Within DFT-PBEsol, CoAg2Cu (P2/m) is found to have a density of states within about 0.2 eV of the Fermi energy of 0.862 states/eV per atom, an average vF of 3.117 10⁵ m/s, a spin polarization around the Fermi energy of -66.44 % and a maximum local spin moment of 1.582 Bohr magnetons.
Cs2MnFeS4 (Imm2) (-3% biaxial strain in the (001) plane) was studied in DFT-PBE (remark: not the ground state), where its volume equals 28.2 Å^3/atom.
O12 Se1 W3 (Pmm2) was studied in DFT-PBE (remark: doubtful), where its hole eff. mass (directional harmonic avg.) equals 1.682 mₑ.
Within DFT-r2SCAN, Mo3 S7 Se1 V1 (P3m1) ((0001) biaxial strain, ε = -1.5%) is found to have a magnetization M of 0.08 μB per atom.
Hf1 P2 Sr1 (R-3m) (P = 1.5 GPa) was studied in SevenNet-l3i5 (machine-learned potential), where its lowest zone-center optical phonon frequency (negative if imaginary) equals 82.81 cm⁻¹.
When CaCl2 (hydrophilite, Pnnm) is measured, the refractive index is 1.605 (at 589 nm). Within DFT-PBEsol, calcium chloride (Fm-3m) is found to have a lowest zone-center optical phonon frequency (negative if imaginary) of 159.1 cm⁻¹, a mean electronic dielectric constant ε∞ of 3.223, a long-wavelength index of refraction (isotropic average) of 1.795 and an optical anisotropy Δn (ne − no) of 0.000.
Within Stillinger-Weber (force field), Hg2SeTe (P3m1) is found to have a volume of 30.8 Å^3/atom.
Within DFT-PBEsol, C4 Ge3 Si7 (Imm2) ((001) biaxial strain, ε = -3.6%) is found to have a largest C–ligand distance in the first coordination shell of 1.916 Å and a lattice strain perpendicular to the (001) planes of 3.586 %.
Within PBE+D3(BJ), Bi1 Sb1 Te2 (P3m1) ((0001) biaxial strain, ε = -3.6%) (remark: without LO-TO splitting) is found to have an ω_max(Γ) of 171 cm⁻¹.
In experiments on MnPS3 (monoclinic layered, C2/m), a = 6.05, b = 10.52, c = 6.8 Å (powder, 300 K, diffraction, on the paper's own axes). Within rev-vdW-DF2, manganese phosphorus trisulfide (C2/m) ((001) biaxial strain, ε = +2.4%) is found to have a unit cell dimension a of 6.137 Å, a length of lattice vector b of 10.64 Å, a cell length c of 6.648 Å, a theoretical density of 2.922 g/cm^3, a mean nearest-neighbor separation of 2.165 Å and a minimum first-shell coordination distance d_min of P of 2.055 Å.
Within DFT-r2SCAN, Co4 Ge1 Si3 (R3) (P = 5 GPa) is found to have a calculated VBM–CBM gap of 0.00 eV.
Within PET-MAD-S 1.6 (machine-learned potential), C1 Ge1 Si4 (Imm2) (remark: without LO-TO splitting) is found to have an ω_max(Γ) of 615 cm⁻¹.
Within DFT (LDA), GaBN2 (R3m) (at 5 GPa) (remark: without LO-TO splitting) is found to have an ω_max(Γ) of 1107 cm⁻¹.
Within DFT-PBEsol, ScInAlN3 (Imm2) is found to have a calculated smallest direct gap of 1.836 eV.
Measurements on TaN (hexagonal) find a formation enthalpy of -251 kJ/mol (298 K). Within PW91, tantalum nitride (P-62m) is found to have a formation energy per atom of -1.45 eV atom⁻¹.
Within PBE+U, Gd2CoIn8 (P4/mmm) is found to have a volume of 23.9 Å^3/atom.
Within PET-OMat-S (machine-learned potential), Ge1 Sn7 (P-43m) is found to have a volume of 35.1 Å^3/atom.
Within DFT-PBE, Mn4 Se1 Te3 (P4mm) ((001) biaxial strain, ε = +0.5%) is found to have a maximum local spin moment of 3.612 Bohr magnetons.
Experimentally, ZrO2 (Fm-3m) has a band gap of 5.8 eV (cubic fluorite, indirect). Within DFT-HSE06, cubic zirconia (Fm-3m) is found to have a calculated VBM–CBM gap of 4.96 eV.
Experimentally, GaAs (F-43m) has a band gap of 1.42 eV (300 K, bulk). wurtzite gallium arsenide (P63mc) was studied in GW (G0W0 from PBE), where its calculated smallest direct gap equals 0.963 eV.
AlB2P2As (I-4m2) was studied in DFT-PBEsol, where its unit cell dimension a equals 3.439 Å, its cell length c equals 15.21 Å, its theoretical density equals 3.425 g/cm^3 and its mean nearest-neighbor separation equals 2.082 Å.
A 2D sheet of carbon (uniaxially strained by +3% along a shortest lattice vector) was studied in DFT-r2SCAN, where its strain energy equals 24.33 meV atom⁻¹ and its uniaxial membrane stress (negative in compression) equals 9.985 N/m.
Mg4SnZnO6 (P2/m) was studied in SevenNet-l3i5 (machine-learned potential), where its lowest zone-center optical phonon frequency (negative if imaginary) equals -96.48 cm⁻¹.
NbSiBi (P4/nmm) was studied in DFT-r2SCAN, where its density of states within about 0.2 eV of the Fermi energy equals 0.267 states/eV per atom, its arithmetic mean of the Voigt and Reuss shear moduli equals 85.07 GPa, its modulus of elasticity (Hill average) equals 206.2 GPa, its C11 equals 223.3 GPa, its C12 equals 82.18 GPa and its C13 equals 74.27 GPa.